Simulation summary

Crystal	Space group	Case	experiment	Functional	Remark	Result
ZrPtSi	Pnma	+3% biaxial strain in the (001) plane, other dimensions held	-	GGA-PBEsol	-	strain energy 37.50 meV/atom; mean in-plane stress (negative in compression) 11.58 GPa
simple cubic silicon	-	P = 10 GPa	Si (Fd-3m) at ambient pressure: volume 20.02 Å³/atom (300 K, diffraction)	MACE-MPA-0 (machine-learned potential)	-	volume per atom 14.8 Å³ per atom
fluorite-type CoSi2	Fm-3m	-	volume 12.87 Å³/atom (diffraction)	DFT-LDA	-	volume per atom 12.3 Å³ per atom
SnSeTe	#186	-	-	PBE+D3(BJ)	without LO-TO splitting	ω_max(Γ) 165 cm⁻¹
ordered ScTa0.5Nb0.5O4	#3	uniaxial strain ε = -1.2% along [100]	-	DFT-LDA	-	volume per atom 11.2 Å³ per atom
ordered Cd0.5Zn0.5WO4	#3	-	-	HSE	-	calculated energy gap 4.35 eV
TaWC2	#166	-	-	DFT-LDA	-	lattice parameter a 3.097 Å; c lattice constant 15.14 Å; crystal density 15.41 g cm⁻³; average nearest-neighbor distance 2.182 Å; minimum distance from W to its nearest neighbors 2.177 Å; largest W–ligand distance in the first coordination shell 2.177 Å
CsCdI2Br	#69	-	-	GGA-PBEsol	-	crystal density 5.093 g cm⁻³; average nearest-neighbor distance 3.089 Å; lattice parameter a 8.393 Å; unit-cell parameter b 11.60 Å; c lattice constant 15.52 Å
ZrGeTe4	#36	uniaxial strain ε = -3.6% along [001]	-	PBE+D3(BJ)	-	strain energy 9.086 meV/atom; uniaxial tensile stress (negative in compression) -2.855 GPa
rutile stannic oxide	-	+2.4% (110) biaxial strain, out-of-plane dimension fixed	-	rigid-ion Morse (force field)	-	lowest optical-branch frequency at the BZ center (negative for an imaginary mode) 163.6 cm⁻¹
RhCo2Pt3	#123	-	-	GGA-PBE	-	volume per atom 14.0 Å³ per atom
IrCu2	#139	-	-	GGA-PBE	-	ΔEf 0.14 eV/atom